Calculated properties

crystal & symmetry & method & result & experiment \\
\hline
KOsOCl4 & C2/m & r2SCAN+D3(BJ) & unit-cell parameter a 12.19 Å; b 3.692 Å; unit-cell parameter c 7.242 Å; volumetric mass density 4.153 g/cm³; average nearest-neighbour interatomic distance 2.313 Å; lattice angle β of the conventional cell 108.3 ° & - \\
tetragonal Ta$_{2}$Se & P4/nmm, no. 129 & r2SCAN+D3(BJ) & unit-cell parameter a 3.367 Å; unit-cell parameter c 9.916 Å & a = 3.375, c = 9.832 Å \\